Calculated properties

rhombohedral Mg2Pt3O8 in R-3m, #166 | HSE06 | calculated band gap 3.51 eV
tetragonal Na3BeH5 in I4/mcm, #140 | HSE06 | calculated band gap 4.97 eV
CaZrGeO5 in P-1 | G0W0 with spin-orbit coupling | calculated band gap 6.50 eV
orthorhombic Pb3TiO6 in Cmc21, #36 | G0W0 with spin-orbit coupling | calculated band gap 2.20 eV
Ag3AsS4 in Pmn21 | r2SCAN+rVV10 | calculated band gap 0.96 eV
tetragonal BeCdGe2As4 in I-4, #82, start: r²SCAN | GW (G0W0 from r2SCAN) | calculated band gap 1.12 eV
monoclinic yttrium monocarbide (YC) in C2/m, #12 | optB86b-vdW | calculated band gap 0.00 eV
Ca5GeSi2 in I4/mcm | HSE06 | calculated band gap 0.00 eV
double perovskite La2ZnPtO6 | HSE06 | calculated band gap 3.35 eV
orthorhombic magnesium germanium nitride, start: r²SCAN | GW (G0W0 from r2SCAN) | calculated band gap 4.64 eV; vs experiment: MgGeN2 (Pna21): band gap 4.28 eV (film, optical transmittance)
monoclinic Ca5Si2N6 in C2/m, #12 | HSE06 | calculated band gap 3.72 eV
OsGe in P213 | r2SCAN | calculated band gap 0.44 eV
cubic Mg3ZnO4 in Pm-3m, #221 | HSE06 | calculated band gap 4.23 eV
tetragonal cesium perbromate (CsBrO4) in I41/amd, #141 | HSE06 | calculated band gap 5.60 eV
SbSe2 in C2/m | HSE06 | calculated band gap 1.19 eV
LiH2AsO4 in Pna21 | HSE06 | calculated band gap 6.30 eV
orthorhombic NaP5 in Pnma, #62 | r2SCAN | calculated band gap 1.59 eV
cubic Bi13O20 in I23, #197 | HSE06 | calculated band gap 1.51 eV
orthorhombic Bi2TiO5 in Cmc21, #36 | G0W0 with spin-orbit coupling | calculated band gap 4.01 eV
monoclinic Cd2Si2As3P in C2, #5 | GW (G0W0 from r2SCAN) | calculated band gap 1.81 eV
tetragonal Ag2HgGeSe4 in I-42m, #121 | HSE06 | calculated band gap 0.51 eV
orthorhombic MgSiN2 in Pna21 | HSE06 | calculated band gap 5.57 eV; vs experiment: band gap 5.6 eV (X-ray emission and absorption)
Ta2Te3 in C2/m | optB86b-vdW | calculated band gap 0.00 eV
orthorhombic CrRh6Zn5 in Cmmm, #65 | r2SCAN | calculated band gap 0.00 eV
tetragonal BaZnPF in P4/nmm, #129 | HSE06 | calculated band gap 1.22 eV
CaIrO3-type sodium magnesium fluoride | HSE06 | calculated band gap 9.26 eV
brucite (magnesium dihydroxide) | HSE06 | calculated band gap 6.23 eV
tetragonal Ni6AlSi in P4/mmm, #123 | r2SCAN | calculated band gap 0.00 eV
trigonal Ba2MgH6 in P-3m1, #164 | r2SCAN | calculated band gap 3.42 eV
cubic YRhTe in F-43m, #216 | HSE06 | calculated band gap 0.89 eV
cubic Al8BiAs7 in F-43m, #216 | HSE06 with spin-orbit coupling | calculated band gap 0.95 eV
monoclinic AsSe2 in P21, #4 | HSE06 | calculated band gap 1.38 eV